Simulation summary

Experiment gives MgZnO2 (alloy, P63mc) a band gap of 4.5 eV (film).
Task: estimate the HSE06@PBE result for MgZnO2 (Pmmn).
Answer: calculated minimum vertical band gap 4.769 eV

Q: What does r²SCAN give for monoclinic Au3CoCu (C2/c) (remark: not the ground state; doubtful)?
A: The formation energy is 0.05 eV/atom.

Q: What does r²SCAN give for tetragonal CoGa5U (P4/mmm) (+1% uniaxial strain parallel to [001]) (remark: without LO-TO splitting)?
A: The highest phonon wavenumber at q = 0 (without LO–TO splitting) is 261 cm⁻¹.

Q: What does MS0 give for orthorhombic PbS2Sn (Amm2) (-1% (001) biaxial strain) (remark: doubtful)?
A: The hole eff. mass (directional harmonic avg.) is 0.197 m_0.

Task: estimate the GGA-PBEsol result for Co3Si2 (R-3m) (on the lattice of Co3Ge2).
Answer: mean density of states in a window of roughly ±0.2 eV centred on EF 1.057 states/eV per atom, spin polarization near the Fermi level -43.19 % and largest atomic spin magnetic moment 0.311 Bohr magnetons

Q: What does HSE give for cubic STiZr3 (Pm-3m)?
A: The calculated energy gap is 0.00 eV.

Task: estimate the MACE-MPA-0 (machine-learned potential) result for tetragonal FeO4Sb (I4_1md).
Answer: compression modulus 148 GPa

When SrHgGeSe4 (Ama2) at ambient pressure is measured, the volume is 27.61 Å³/atom (293 K, diffraction).
Q: What does GGA-PBEsol give for SrHgGeSe4 (Ama2) (at 1 GPa)?
A: The volume per atom is 26.6 A^3/atom.

Q: What does GGA-PBEsol give for In3GaN2Sb2 (Pm)?
A: The avg. NN distance at the N site (4 neighbors) is 2.075 angstrom.

Q: What does GGA-PBEsol give for tetragonal As2GeMg (P-4m2)?
A: The mass density is 4.159 g/cm³, the average nearest-neighbour interatomic distance is 2.498 angstrom, the cell parameter a is 4.021 angstrom, the lattice parameter c is 6.096 angstrom and the avg. NN distance at the Mg site (4 neighbors) is 2.575 angstrom.

Q: What does r²SCAN give for trigonal Ge4Ni2Ru5 (P3m1)?
A: The volume per atom is 13.9 A^3/atom.

Q: What does r²SCAN give for hexagonal Ni5Ta (P-62m)?
A: The mean density of states in a window of roughly ±0.2 eV centred on EF is 0.761 states/eV per atom.

Q: What does HSE give for hexagonal MoSeSnTe3 (P-6m2)?
A: The mean density of states in a window of roughly ±0.4 eV centred on EF is 0.209 states/eV per atom.

Q: What does r²SCAN give for ilmenite-type CuO3V (R-3) (+3% uniaxial strain parallel to [0001])?
A: The volume per atom is 10.1 A^3/atom.

Task: estimate the rVV10 result for CClF3 (Cmc21) (at 1 GPa).
Answer: calculated energy gap 6.26 eV

Task: estimate the PBEsol+DMFT result for Na2SiMoN4 (I-4).
Answer: largest long-lived d-shell local moment in the paramagnetic state 0.000 Bohr magnetons and largest unscreened (instantaneous) d-shell local moment 1.651 Bohr magnetons

Q: What does vdW-DF2 give for monoclinic CaO12Sr3 (C2) (sheared by +5.4% between the [010] and [001] axes)?
A: The calculated energy gap is 2.40 eV.

Q: What does optB88-vdW give for monoclinic Se3Ta2 (P2_1/m) (+1.5% uniaxial strain parallel to [100])?
A: The calculated energy gap is 0.00 eV.

Task: estimate the r²SCAN result for orthorhombic FeSn2 (Fddd).
Answer: mass density 8.242 g/cm³, average nearest-neighbour interatomic distance 2.769 angstrom, cell parameter a 5.411 angstrom, length of lattice vector b 9.297 angstrom, lattice parameter c 18.79 angstrom and avg. NN distance at the Fe site (10 neighbors) 2.794 angstrom

Q: What does SOGGA give for tetragonal FeHf3Ir2 (P4/mmm) (-2.4% (001) biaxial strain) (remark: doubtful)?
A: The magnetic moment per atom is 0.13 Bohr magnetons per atom.

Task: estimate the HISS result for cubic Pt4RuTa (F-43m).
Answer: calculated energy gap 0.00 eV

Task: estimate the MACE-MPA-0 (machine-learned potential) result for NbVPt6 (P4/mmm).
Answer: G_VRH 110.0 GPa, modulus of elasticity (Hill average) 288.2 GPa, elastic modulus C11 366.8 GPa, elastic modulus C12 193.0 GPa, elastic modulus C13 198.3 GPa and elastic modulus C33 366.1 GPa

Task: estimate the MACE-MPA-0 (machine-learned potential) result for In4GaN4As (I-4m2).
Answer: formation energy 0.00 eV/atom

Task: estimate the r²SCAN result for hexagonal Lu3O (P6_3/mcm).
Answer: volume per atom 21.5 A^3/atom

Q: What does r2SCAN+SOC give for LaInOSe2 (Aem2)?
A: The calculated minimum vertical band gap is 0.990 eV.

Q: What does r²SCAN give for monoclinic GeSiTi (P2/c) (-1.5% (010) biaxial strain)?
A: The maximum first-shell Ti–neighbour separation r_max is 3.240 angstrom and the ε⊥ (normal to the (010) plane) is 0.477 %.

Q: What does r2SCAN+D3(BJ) give for triclinic C6H6N4O2 (P-1) (-1.5% (001) biaxial strain) (remark: doubtful)?
A: The hole eff. mass (directional harmonic avg.) is 5.112 m_0.

Q: What does HSE06+D3 give for rhombohedral Br6C4 (R-3m) (at a pressure of 4.5 GPa)?
A: The calculated energy gap is 3.31 eV.

Task: estimate the GGA-PBEsol result for a 2D form of PtS6Sn2.
Answer: lowest q = 0 optical phonon frequency ν_opt (minus sign if imaginary) 57.25 cm⁻¹

Q: What does HSE give for rhombohedral Hg2Mg2S5Sn (R3m) (at a pressure of 12 GPa)?
A: The calculated energy gap is 0.00 eV.

Task: estimate the GGA-PBEsol result for monoclinic BiNbO6Pb2 (C2/m).
Answer: avg. NN distance at the Pb site (5 neighbors) 2.545 angstrom

Q: What does GGA-PBEsol give for orthorhombic GaTi5 (Cmmm) (at the lattice parameters of Ti5Sn)?
A: The compression modulus is 91 GPa.